Computed values

ordered Hg0.25Zn0.75S [P-43m]
functional: r2SCAN
cell volume per atom: 21 Å³/atom

ZnGaAl [F-43m]
functional: r2SCAN+rVV10
cell volume per atom: 17 Å³/atom

Au3In [Pmmn], -3% uniaxial strain along [001]
functional: PBEsol
cell volume per atom: 18 Å³/atom
measured: unstrained Au3In (Pmmn): volume = 17.98 Å³/atom (diffraction)

Mg3SnO [Pm-3m]
functional: HSE06
remark: without LO-TO splitting
top zone-centre optical mode: 312 cm-1

HfPtSe3Te [P3m1]
functional: optB88-vdW
cell volume per atom: 26 Å³/atom

AgGa3 [P4/mmm]
functional: PBEsol
crystal density: 7.693 g/cm³
average nearest-neighbor distance: 2.854 Å
lattice parameter a: 2.919 Å
cell length c: 8.028 Å
avg. NN distance at the Ga site (12 neighbors): 2.903 Å

BaTiF6 [R-3m]
functional: PBEsol
cell volume per atom: 14 Å³/atom

ZnFeP2O7 [P1]
functional: SCAN
magnetic moment: 0.4 μB per atom

Y2ScCu3O6 [C2/m]
functional: DD-r2SCANH
theoretical minimum direct energy gap: 4.432 eV

TaNi5 [F-43m], +1.2% axial strain in the [111] direction
functional: HSEsol
theoretical band gap: 0.0 eV

V10NiPt [P-1]
functional: HSE06
remark: doubtful: the cell and its end members may not have kept one structure
enthalpy of mixing ΔH_mix from the C2/m end members V5Pt and V5Ni: -1.810 meV atom⁻¹

Cu2ZnCl4 [P-42m]
functional: HSE06
theoretical band gap: 3.1 eV

PtNi2Si2 [P4/mbm]
functional: MACE-MPA-0 (machine-learned potential)
remark: without LO-TO splitting
top zone-centre optical mode: 350 cm-1

Hf3NbCN3 [Pmmm]
functional: HSEsol
density of states N(E) averaged over approximately EF ± 0.2 eV: 0.238 states/eV per atom

Be4SeO3 [P-43m]
functional: r2SCAN+D4
cell volume per atom: 9 Å³/atom

Cu2AlGaI8 [C2]
functional: Hartree-Fock
shear sound speed (polycrystalline): 0.927 km s⁻¹
θD from elastic constants: 82.01 K

Ni4N [Pm-3m], -1.6% biaxial strain in the (001) plane
functional: LDA
cell volume per atom: 9 Å³/atom

Ta4GaInC2 [P-6m2]
functional: SOGGA
density of states N(E) averaged over approximately EF ± 0.2 eV: 0.388 states/eV per atom

Cd2HgZnSe3S [Pmm2], under biaxial strain of +2.4% in the (001) plane, other dimensions fixed
functional: PBEsol
lowest zone-center optical phonon frequency (negative if imaginary): 29.55 cm-1

NaHfZrN3 [C2/m]
functional: SOGGA
remark: doubtful
hole effective mass (harmonic mean over directions): 0.463 m0

Fr2MoOCl5 [I4mm]
functional: HISS
electron effective mass m*: 2.17 m0

ordered PtTa0.75Nb0.25 [I4/mmm]
functional: PBEsol
lowest zone-center optical phonon frequency (negative if imaginary): 76.39 cm-1

GaAl4N2P3 [I-4m2], (001) in-plane biaxial strain of +1.6%
functional: SG4
E(ε) − E(0): 3.376 meV atom⁻¹
mean in-plane stress σ∥ (positive = tensile): 2.212 GPa

AgMnInS3 [P1], (001) in-plane biaxial strain of +1%
functional: PBEsol+DMFT
largest screened d-shell local moment in the paramagnetic phase: 4.718 Bohr magnetons
largest instantaneous d-shell magnetic moment: 4.748 Bohr magnetons